Hf₂PbBaO₆ (P4/mmm), under an applied pressure of 7.5 GPa by GGA-PBEsol => lattice parameter a 4.084 Å, lattice parameter c 8.165 Å, ρ 9.723 g/cm3, average nearest-neighbor distance ⟨dNN⟩ 2.207 Å, minimum first-shell coordination distance d_min of Pb 2.884 Å, longest Pb bond length in the first coordination shell 2.888 Å
CaNa₂OF₂ (P4/mmm), +1% biaxial strain parallel to (001), zero out-of-plane strain by GGA-PBEsol => min. optical phonon freq. at Γ (imag. as negative) 107.9 cm^-1, ⟨ε∞⟩ 2.298, long-wavelength index of refraction (isotropic average) 1.516, optical anisotropy Δn (ne − no) 0.053
In₆N₂As₃Sb (P3m1) by PBEsol+D3 => calculated bandgap energy 0.0 eV
BaCl2 (Pnma), -2.4% biaxial strain in the (001) plane by GGA-PBEsol (remark: without LO-TO splitting) => top zone-centre optical mode 210 cm^-1
AlGaO₃ (Cm), -2.25% biaxial strain parallel to (100), zero out-of-plane strain by PBE0@PBE => calculated bandgap energy 6.1 eV [experimental value: AlGaO3 (alloy, R-3c): band gap 6.45 eV (film, XPS energy-loss onset)]
Pr₂O₃ (praseodymium(III) oxide) (P3̄m1), +1.5% [11̄00] uniaxial strain by GGA-PBEsol => mean ε_trans -0.560 %
Na2HgI4 (I-4), +1% biaxial strain in the (001) plane by r2SCAN+D3(BJ) => calculated minimum direct band gap 2.725 eV
ZrSe₂ (zirconium diselenide), 2D sheet, uniaxial strain of +2.4% parallel to the shortest primitive vector, no Poisson relaxation by PBE0@PBE => EA 4.4 eV